DFT results

We ran vdW-DF-cx on ordered W0.5Mo0.5Te2 (Pnma) and found that its magnetic moment per atom is 0.00 μ_B/atom.

When the (10-10) surface of intermetallic Ti3Mo2Ru2 (R-3m) is calculated with r2SCAN, the WF is 3.78 eV.

We ran r2SCAN on FePtP6 (Pn-3) and found that its volumetric mass density is 5.89 g/cm3, its formation energy ΔEcp relative to the most competing phases is -7 meV per atom and its E_coh is 4.36 eV per atom.

When the potassium iridium oxide K6Ir2O9 (Pmmn) is calculated with r2SCAN (remark: the crystal is unstable), the ΔE for O2 release is 1.16 eV per molecule.

When Y2Zr2O7 (Fd-3m) is calculated with r2SCAN, the modulus of rigidity (G) is 97 GPa and the E is 245 GPa.

We ran r2SCAN on the nickel iridium osmium telluride Ni10Ir5OsTe32 (C2/m) and found that its volumetric mass density is 8.32 g/cm3, its formation energy ΔEcp relative to the most competing phases is 17 meV per atom, its E_coh is 3.64 eV per atom and its density of states at the Fermi level is 0.37 per eV per atom.

When a missing oxygen atom (v_O) in α-Li2O is calculated with the study of a defect (r²SCAN, against HSE06's band edges), the O vacancy formation energy under O-poor conditions with the Fermi level at mid-gap is 0.88 eV.

We ran r²SCAN+D4 on LiBiO2(OH)2 (C2/c) and found that its modulus of rigidity (G) is 24 GPa and its E is 63 GPa.

We ran the study of a defect (r²SCAN, against HSE06's band edges) on Ni on Cu's site in CuMgBeAlS4 (Pc) and found that its ΔHf of the defect at EF = E_VBM + Eg/2 in its most favorable growth limit is 0.50 eV.

We ran r2SCAN on Nb4SiC3 (P63/mmc) and found that its average volume per atom is 12.6 Å³ per atom.

We ran r2SCAN on Pd3AsS5 (P2_12_12_1) and found that its modulus of rigidity (G) is 34 GPa and its E is 86 GPa.

When the barium titanium nitride BaTiN2 (P4/nmm) is calculated with r²SCAN+rVV10, the volumetric mass density is 5.61 g/cm3, the formation energy ΔEcp relative to the most competing phases is -118 meV per atom and the E_coh is 5.78 eV per atom.

We ran r2SCAN on CaAl2Te2S2 (R-3m) and found that its average volume per atom is 29.0 Å³ per atom.

We ran RPBE on the (11-21) surface of zirconium iron phosphide ZrFeP (P-62m) and found that its DFT (RPBE) adsorption energy for N* is -1.31 eV.

We ran HSE06+D3 on As2Se3 (C2) and found that its formation energy is -0.10 eV per atom. When As2Se3 (P21/c) is measured, the formation enthalpy is -86.11 kJ/mol (powder, 298.15 K, fluorine combustion calorimetry).

When the (10-14) surface of scandium niobium nitride ScNbN2 (R-3m) is calculated with PBEsol, the WF is 2.73 eV.

When the scandium zirconium nitride Sc4ZrN5 (I4/mmm) is calculated with r2SCAN, the magnetic moment per atom is 0.00 μ_B/atom.

We ran derived from HSE06, and from the study of doping limits (r²SCAN, against HSE06's band edges) on Al2Si34C35O (Amm2) and found that its width of the Fermi-level window between the doping limits is 1.06 eV.

When HfRu3 (Cmcm) is calculated with r2SCAN, the magnetic moment per atom is 0.00 μ_B/atom.

We ran r2SCAN on the (20-21) surface of Hf (P6/mmm) and found that its surface energy γ is 2.03 J m⁻².

When KRu4Rh4Ga6Bi2 (P4/mmm) is calculated with r2SCAN, the volumetric mass density is 9.54 g/cm3, the formation energy ΔEcp relative to the most competing phases is 111 meV per atom, the E_coh is 4.49 eV per atom and the density of states at the Fermi level is 0.63 per eV per atom.

When NaOH·H2O (P-1) is calculated with r²SCAN+rVV10, the magnetic moment per atom is 0.00 μ_B/atom.

When intermetallic Fe17Pt2 (Fmmm) is calculated with r2SCAN, the average volume per atom is 12.4 Å³ per atom.

When the actinium niobium oxide AcNbO4 (P2/c) is calculated with r²SCAN+rVV10, the formation energy is -3.45 eV per atom.

When NaSr6Ni8Ir2Zn3Si2 (P-3m1) is calculated with r²SCAN+rVV10, the average volume per atom is 21.9 Å³ per atom.

We ran HSE06 on the copper indium zirconium sulfide CuInZrS3 (Pnma) and found that its calculated minimum direct band gap is 1.11 eV and its calculated Eg^SOC is 1.10 eV.

When the iron germanide Fe2Ge (P-3m1) is calculated with r2SCAN, the average volume per atom is 12.6 Å³ per atom.

We ran r2SCAN on the (103) surface of yttrium ruthenium arsenide YRu2As2 (I4/mmm) and found that its WF is 4.23 eV.

We ran PBEsol on the (011) surface of intermetallic Ho2Pt (Pnma) and found that its WF is 2.95 eV.

We ran r²SCAN+rVV10 on Ge5O(AsO4)6 (R-3c) (remark: or more) and found that its mh* along the heaviest direction is 50 m_e.

We ran LAK on Be11Al2Si11P24 (C2) and found that its volumetric mass density is 2.42 g/cm3 and its formation energy ΔEcp relative to the most competing phases is 12 meV per atom.

We ran r2SCAN on the (130) surface of Ba8Hf3Sb4O24 (Cmmm) and found that its surface energy γ is 1.18 J m⁻².